DFT results

orthorhombic Co2IrSi6 (Immm) / DFT (PBEsol) / V/N: 13 Å³ per atom
monoclinic AlYN2 (C2/m) / DFT (r2SCAN) / electron band mass: 0.44 m₀
cubic Y2Mg3As4 (P-43m) / DFT (PBE) / compression modulus: 48 GPa
tetragonal ordered Sc0.5Al0.5N (P4/mmm), +2% [100] uniaxial strain / PET-OMat-S (machine-learned potential) / V/N: 10 Å³ per atom
rhombohedral AlGa2ScO6 (R3), uniaxial [11-20] strain of +1%, laterally clamped / DFT (PBE) / theoretical Eg: 3.7 eV
rocksalt TiN (Fm-3m) / LAK / V/N: 10 Å³ per atom [experiment: volume = 9.51 Å³/atom (diffraction)]
monoclinic ordered In0.75Al0.25N (Pm), at the lattice parameters of Ga3AlN4 / DFT (PBE) / electron band mass: 0.16 m₀
trigonal Al4GaBN6 (P3m1) / DFT (PBEsol) / theoretical Eg: 3.5 eV
rhombohedral HfNbC2 (R-3m) / SevenNet-l3i5 (machine-learned potential) / V/N: 12 Å³ per atom
Nb5ZrN6 (P-3m1) / DFT (PBE) / formation energy from the elements: -1.1 eV/atom
InPO3 (R3m) / HSE06@PBE / theoretical Eg: 2.0 eV
MnP-type CrP (Pnma), +0.75% biaxial strain in the (001) plane / DFT (LDA) / mean density of states in a window of roughly ±0.2 eV centred on EF: 0.792 states/eV per atom / E_strain: 1.669 meV per atom / mean biaxial stress (tension positive): 3.100 GPa
tetragonal MoTaC2 (P4/mmm) / PET-MAD-S 1.6 (machine-learned potential) / minimum optical phonon frequency ω_min at the Γ point (imaginary modes negative): -131.9 cm⁻¹
RbLiTa2O6 (R32) / DFT (PBE) / directionally averaged hole effective mass (harmonic mean): 1.925 m₀
cubic NiTbSb (F-43m) / DFT (LDA) / net magnetic moment μ: 2.0 μ_B/atom
tetragonal CrO (P4_2/mmc), (001) in-plane biaxial strain of +1.6% / DFT (r2SCAN) / unit-cell parameter a: 2.984 angstrom / c: 5.313 angstrom / D_calc: 4.772 g/cm^3 / mean nearest-neighbour distance: 1.998 angstrom / min. Cr–1NN distance: 1.998 angstrom / distance from Cr to its farthest first-shell neighbor: 1.998 angstrom
Hg2Cd5S6Te (R3m) / PBE+D3 / elastic stiffness coefficient c44: 11.31 GPa / isotropic Poisson ratio (VRH): 0.381 / longitudinal sound speed in the polycrystalline material: 3.567 km/s / transverse elastic wave velocity in the polycrystal: 1.563 km/s / elastic-constant Debye temperature TD: 175.2 K
orthorhombic InB2N3 (Fmm2) / r²SCAN+rVV10 / V/N: 11 Å³ per atom
zincblende HgTe / revPBE+D3(BJ) (remark: without LO-TO splitting) / highest optical phonon frequency at Γ: 115 cm⁻¹ [experiment: HgTe (zinc blende, F-43m): highest zone-centre phonon = 116 cm⁻¹ (film, 1.5 K, resonant Raman scattering)]
tetragonal ordered NaCl0.8I0.2 (P4/mmm) / DFT (PBE) (remark: doubtful) / directionally averaged hole effective mass (harmonic mean): 0.581 m₀
LiDyCrO4 (Pmmn) / PBE+U / V/N: 11 Å³ per atom
orthorhombic Ti2ZrBa3O9 (Cmmm) / PW91 / theoretical direct gap Eg,dir: 2.135 eV
rutile NiF2 (P42/mnm) / LDA+U / theoretical Eg: 4.9 eV [experiment: band gap = 9.0 eV]
orthorhombic Ni3Co3Fe2 (Fmmm), -4.5% [010] uniaxial strain / DFT (PBEsol) / V/N: 11 Å³ per atom